r²SCAN gives Be₃Co₄P [P1] a largest atomic moment of 1.22 μB, a magnetisation of 0.00 T, a size of the spin polarisation at Fermi level of 0.0 % and a lead of parallel spins over the best other order of -5 meV per magnetic atom.
r²SCAN gives Co₂Si₃ [P4̄c2] a largest atomic moment of 0.51 μB, a magnetisation of 0.19 T, a size of the spin polarisation at Fermi level of 19 % and a lead of parallel spins over the best other order of 9 meV per magnetic atom.
r2SCAN+U predicts that LiO₄PV [Cmcm] has a largest atomic moment of 2.26 μB, a magnetisation of 0.00 T and a lead of parallel spins over the best other order of -85 meV per magnetic atom.
r²SCAN predicts that Y2CuO4 [I4/mmm] has a largest atomic moment of 0.48 μB, a magnetisation of 0.00 T and a lead of parallel spins over the best other order of -48 meV per magnetic atom.
r²SCAN predicts that PSeU [P4/nmm] (remark: the magnetic order is undecided) has a largest atomic moment of 2.28 μB, a magnetisation of 0.44 T, a size of the spin polarisation at Fermi level of 78 % and a lead of parallel spins over the best other order of 1 meV per magnetic atom. Measurements on it find an ordered moment of 1.35 μB (for U, 4 K, neutron powder diffraction). Measurements on PSeU (I4/mmm) find a saturation moment per atom of 0.3433 μB (5 K, spontaneous moment from easy-axis magnetisation).
PBE gives Fe₇Ge₄Mn₄ [P4̄3m] a largest atomic moment of 2.70 μB, a magnetisation of 0.00 T and a size of the spin polarisation at Fermi level of 0.0 %.
r2SCAN+rVV10 gives AsMnTl [P4/nmm] a largest atomic moment of 3.85 μB, a magnetisation of 0.00 T, a size of the spin polarisation at Fermi level of 0.0 % and a lead of parallel spins over the best other order of -346 meV per magnetic atom.
r2SCAN+rVV10 predicts that Ca2Mn2SbAs3 [Imm2] has a largest atomic moment of 3.86 μB, a size of the spin polarisation at Fermi level of 0.0 % and a lead of parallel spins over the best other order of -455.7 meV per magnetic atom.
PBE predicts that BCeIrPt [P3₂12] has a largest atomic moment of 0.48 μB, a magnetisation of 0.09 T, a size of the spin polarisation at Fermi level of 79 % and a lead of parallel spins over the best other order of 3 meV per magnetic atom.
r²SCAN predicts that FeBe2H6 [P-31m] has a largest atomic moment of 2.95 μB, a magnetisation of 0.00 T and a lead of parallel spins over the best other order of -268 meV per magnetic atom.
PBE gives NaMnCrCl6 [P-31c] a largest atomic moment of 4.34 μB, a magnetisation of 0.47 T and a lead of parallel spins over the best other order of 5 meV per magnetic atom.
r2SCAN+U predicts that BeCr2F7 [C2/c] has a largest atomic moment of 3.04 μB, a magnetisation of 0.48 T and a lead of parallel spins over the best other order of 1 meV per magnetic atom.
r²SCAN gives Li₄NiO₆W [C2] (remark: the magnetic order is undecided) a largest atomic moment of 1.62 μB, a magnetisation of 0.00 T and a lead of parallel spins over the best other order of 0.0 meV per magnetic atom.
r2SCAN+U gives CoF₆Mn₂ [P1̄] a largest atomic moment of 4.26 μB, a magnetisation of 0.21 T and a lead of parallel spins over the best other order of -20.2 meV per magnetic atom.
r²SCAN predicts that CrIrSi [Pnma] has a largest atomic moment of 3.09 μB, a magnetisation of 0.00 T, a size of the spin polarisation at Fermi level of 0.0 % and a lead of parallel spins over the best other order of -217 meV per magnetic atom.
r2SCAN+U predicts that BaFeO₂ [Fmm2] has a largest atomic moment of 3.32 μB, a magnetisation of 0.00 T and a lead of parallel spins over the best other order of -77 meV per magnetic atom.
r2SCAN+rVV10 predicts that LuMn5Te8 [P3m1] has a largest atomic moment of 4.43 μB, a magnetisation of 0.00 T and a lead of parallel spins over the best other order of -140 meV per magnetic atom.
r2SCAN+U predicts that KFeCr2O8 [C2/m] has a largest atomic moment of 3.99 μB, a magnetisation of 0.00 T and a lead of parallel spins over the best other order of -7 meV per magnetic atom.
r2SCAN+U predicts that Ga2Cr3O8 [P1] has a largest atomic moment of 2.27 μB, a magnetisation of 0.74 T and a lead of parallel spins over the best other order of 2 meV per magnetic atom.
PBE predicts that FeSbV [P3̄m1] has a largest atomic moment of 1.89 μB, a magnetisation of 0.05 T, a size of the spin polarisation at Fermi level of 11 % and a lead of parallel spins over the best other order of -72 meV per magnetic atom.
r2SCAN+rVV10 predicts that Cu₂O₅RbTa [P4/mmm] has a largest atomic moment of 0.50 μB, a magnetisation of 0.00 T and a lead of parallel spins over the best other order of -79 meV per magnetic atom.
r²SCAN predicts that AlMnZr [Imma] has a largest atomic moment of 3.42 μB, a magnetisation of 0.53 T, a size of the spin polarisation at Fermi level of 25 % and a lead of parallel spins over the best other order of 8 meV per magnetic atom.
r²SCAN gives Na5Fe4O8 [P1] a largest atomic moment of 3.55 μB, a magnetisation of 0.05 T and a lead of parallel spins over the best other order of -246.4 meV per magnetic atom.
r²SCAN predicts that Ta3Co5B2 [P4/mbm] has a largest atomic moment of 1.20 μB and a size of the spin polarisation at Fermi level of 95 %.
r²SCAN predicts that OsO₃ (osmium(VI) oxide) [Fd3̄m] has a largest atomic moment of 0.52 μB, a magnetisation of 0.00 T, a size of the spin polarisation at Fermi level of 0.0 % and a lead of parallel spins over the best other order of -34 meV per magnetic atom.
r2SCAN+U gives Co₂Cs₃O₅ [Pm] (remark: the magnetic order is undecided) a largest atomic moment of 2.89 μB, a magnetisation of 0.06 T and a lead of parallel spins over the best other order of -261 meV per magnetic atom.
r²SCAN predicts that Fe9Co7 [Pm-3m] has a largest atomic moment of 3.04 μB, a magnetisation of 2.46 T, a size of the spin polarisation at Fermi level of 27 % and a lead of parallel spins over the best other order of 116 meV per magnetic atom.
r2SCAN+rVV10 predicts that Fe(OH)Cl₂·H₂O [P1] has a largest atomic moment of 3.82 μB, a magnetisation of 0.00 T and a lead of parallel spins over the best other order of -44 meV per magnetic atom.
r²SCAN predicts that K2Mn(SeO3)2 [R-3m] has a largest atomic moment of 4.27 μB, a magnetisation of 0.00 T and a lead of parallel spins over the best other order of -8 meV per magnetic atom.
r²SCAN gives B₅GdO₉ [P1] (remark: the magnetic order is undecided) a largest atomic moment of 6.86 μB, a magnetisation of 0.66 T and a lead of parallel spins over the best other order of 0.0 meV per magnetic atom.
PBE predicts that BaCrI₄ [I4₁md] has a largest atomic moment of 3.64 μB, a magnetisation of 0.17 T and a lead of parallel spins over the best other order of 12 meV per magnetic atom.
r2SCAN+U gives CuF₆Fe [P2₁/c] a largest atomic moment of 4.00 μB, a magnetisation of 0.36 T and a lead of parallel spins over the best other order of -215 meV per magnetic atom.